Simulation summary

r2SCAN gives rhombohedral Ge<sub>3</sub>O<sub>14</sub>Sc<sub>4</sub>Si (R-3m) a volume per atom of 9.9 A^3/atom. PBEsol predicts that tetragonal HgMgP<sub>4</sub>PbSi (I-4) has a volume per atom of 23.4 A^3/atom. HSE06 predicts that tetragonal Ca<sub>6</sub>HfS<sub>2</sub>Se<sub>6</sub> (I4/mmm) has a volume per atom of 26.6 A^3/atom. HSE06 predicts that tetragonal intermetallic TaTi<sub>3</sub>Mo<sub>2</sub>Pt<sub>2</sub> (I4mm) has a volume per atom of 15.8 A^3/atom. When Si3N4 (P63/m) is measured, the volume is 10.42 Å³/atom (diffraction). r2SCAN gives γ-Si3N4 (Fd-3m) a volume per atom of 8.2 A^3/atom. MACE-MPA-0 (machine-learned potential) gives hexagonal intermetallic Cu<sub>6</sub>GaSn (P-6m2) a volume per atom of 13.6 A^3/atom. PBEsol gives W3Cr2 (P4/mmm) a volume per atom of 13.9 A^3/atom. PBEsol gives Nb2AsP (Imm2) a volume per atom of 16.3 A^3/atom.